rVV10 gives Nb2Se in P4/nmm, No. 129 a volume of 19.8 Å^3/atom. In experiments on Nb2Se (C2/m), the volume is 18.51 Å³/atom (diffraction). DFT-r2SCAN gives HfWN2 in P-6, No. 174 a volume of 11.5 Å^3/atom. DFT-r2SCAN gives Nb3VB4 in Cm, No. 8 a volume of 10.9 Å^3/atom. PET-OMat-S (machine-learned potential) predicts that Nb2IrAl3 in P63/mmc has a volume of 15.8 Å^3/atom. DFT-r2SCAN predicts that NbV2W9 in Immm, No. 71 has a volume of 15.6 Å^3/atom. DFT-HSE06 predicts that gamma-Ag2WO4 has a volume of 15.0 Å^3/atom. HISS predicts that V4O2HF7 in P1 has a volume of 11.6 Å^3/atom. DFT-PBEsol predicts that Mg4Au2In in R-3m, No. 166 has a volume of 20.0 Å^3/atom. DFT-PBEsol gives Ti2TaNbRu2Al10 in I4/mmm a volume of 15.1 Å^3/atom. DFT-PBEsol gives BaCa2RuFe2O9 in P3m1, No. 156 a volume of 11.3 Å^3/atom. rev-vdW-DF2 predicts that Zr2SSe3 in Pmn21, No. 31 has a volume of 25.1 Å^3/atom. DFT-r2SCAN predicts that Li2Ga2SeS3 in C2, No. 5 has a volume of 20.7 Å^3/atom. r2SCAN+SOC predicts that VWMoRu in F-43m, No. 216 has a volume of 14.6 Å^3/atom. MACE-MPA-0 (machine-learned potential) gives Nb5Fe in Cmmm, No. 65 a volume of 17.0 Å^3/atom. PET-OMat-S (machine-learned potential) gives Hf2ZrNi in P4/mmm, No. 123 a volume of 19.2 Å^3/atom. PET-OMat-S (machine-learned potential) predicts that Tl2VF6 in Fm-3m has a volume of 18.8 Å^3/atom. PET-OMAD-S (machine-learned potential) gives Li2CdSiTe3Se in Cm, No. 8 a volume of 27.9 Å^3/atom. DFT-HSE06 predicts that Ni2AlSi3 in C2221 has a volume of 12.8 Å^3/atom. SevenNet-l3i5 (machine-learned potential) gives Sr4Cu4Sb3As in I4mm, No. 107 a volume of 25.5 Å^3/atom. DFT-PBEsol predicts that CsCl-type NpAs has a volume of 20.2 Å^3/atom. Measurements on NpAs (Fm-3m) find a volume of 24.67 Å³/atom (diffraction). rigid-ion Morse (force field) gives SrCaGeO4 in Cmcm, No. 63 a volume of 12.4 Å^3/atom. DFT-PBEsol predicts that RbBrF in I4/mmm, No. 139 has a volume of 26.2 Å^3/atom. DFT-PBEsol gives NaAuBr2 in R-3m a volume of 33.5 Å^3/atom. DFT-r2SCAN predicts that Ca2YLu3O8 in Cm, No. 8 has a volume of 13.6 Å^3/atom. rVV10 gives AsPTe3 in C2/m, No. 12 a volume of 28.5 Å^3/atom. DFT-r2SCAN predicts that MgHf2C in R-3m has a volume of 18.0 Å^3/atom. DFT-r2SCAN predicts that HfTaZr in P3m1 (remark: doubtful) has a volume of 21.0 Å^3/atom. DFT-PBEsol predicts that Ga2In2B2AsSb5 in Pmm2 has a volume of 25.4 Å^3/atom. SevenNet-l3i5+D3(BJ) (machine-learned potential) gives La2Al2SiGeO10 in C2, No. 5 a volume of 11.8 Å^3/atom. DFT-PBEsol predicts that Zr2AuAl2 in P4/mbm has a volume of 18.4 Å^3/atom. DFT-r2SCAN gives Ag8Zn2Ga in C2/m, No. 12 a volume of 16.6 Å^3/atom. r2SCAN+rVV10 predicts that W4C3 in R-3m, No. 166 has a volume of 11.2 Å^3/atom.